Computed values

According to PBEsol, LiFeP [P4/nmm] (+1.5% uniaxial strain along [001]) has a density of states N(E) averaged over approximately EF ± 0.2 eV of 0.521 states/eV per atom, a strain-induced change in total energy of 0.907 meV per atom and a uniaxial tensile stress (negative in compression) of 1.533 GPa. At the PBEsol level, FeMgF4 [Cmmm] (-2.25% [001] uniaxial strain) (remark: doubtful) shows a lowest optical phonon frequency at Γ (imaginary shown as negative) of -33.65 cm^-1. According to r2SCAN, CuCsBr3 [C2221] (-0.5% (010) biaxial strain) has a strain-induced change in total energy of 0.182 meV per atom and a mean biaxial stress (tension positive) of -0.132 GPa. At the r2SCAN level, Co3Lu2Si5 [Ibam] shows a density of states N(E) averaged over approximately EF ± 0.4 eV of 0.430 states/eV per atom, a spin polarisation near the Fermi level of -0.38 % and a maximum spin magnetic moment on a single atom of 0.533 μ_B. According to PBEsol, BiCuLi2 [Fm-3m] (under 8 GPa pressure) has a density of states N(E) averaged over approximately EF ± 0.2 eV of 0.302 states/eV per atom and a mean Fermi velocity ⟨vF⟩ of 7.893 10⁵ m/s. At the MACE-MPA-0 (machine-learned potential) level, ringwoodite (Mg2SiO4) shows a mean atomic volume of 9.8 Å3/atom. As measured, it has a volume of 9.36 Å³/atom (diffraction). According to PBE, ZnHgF4 [I41/amd] (remark: doubtful) has a calculated Eg of 1.56 eV. At the MACE-MPA-0 (machine-learned potential) level, ZrHfAs4 [Pmn21] (-1.5% (100) biaxial strain) shows a strain-induced change in total energy of 5.680 meV per atom and a mean biaxial stress (tension positive) of -3.281 GPa. According to rSCAN, cubic perovskite TiSrO3 has a mean atomic volume of 12.0 Å3/atom. Experiment gives it a volume of 11.91 Å³/atom (diffraction). At the PBE level, In11Ni15La2 [Cm] shows a maximum spin magnetic moment on a single atom of 0.000 μ_B. At the PBE+D3 level, Al8Se5S3 [Pm] (remark: doubtful) shows an electron effective mass of 0.50 m_0. At the PET-MAD-S 1.6 (machine-learned potential) level, ZnHgSeTe [R3m] shows a formation energy per atom of -0.42 eV/atom. At the rev-vdW-DF2 level, W4SSe7 [P3m1] (+0.8% (0001) biaxial strain) shows a length of lattice vector a of 3.311 Å, a cell length c of 25.92 Å, a mass density of 8.906 g/cm^3, a mean distance to the closest neighbouring atom of 2.530 Å, a minimum distance from Se to its nearest neighbors of 2.547 Å and a maximum distance from Se to its first-shell neighbors of 2.555 Å. According to PBE+U, Mn7LaO12 [C2/m] has a maximum spin magnetic moment on a single atom of 4.050 μ_B. Measurements on it find an ordered moment of 3.86 μB (monoclinic quadruple perovskite I2/m, for Mn, 1.5 K, neutron powder diffraction). According to LDA, CoNiSnSi [P4mm] (-0.5% biaxial strain in the (001) plane) has a calculated Eg of 0.00 eV. According to SevenNet-l3i5 (machine-learned potential), AcH2 [Fm-3m] has a mean atomic volume of 17.2 Å3/atom.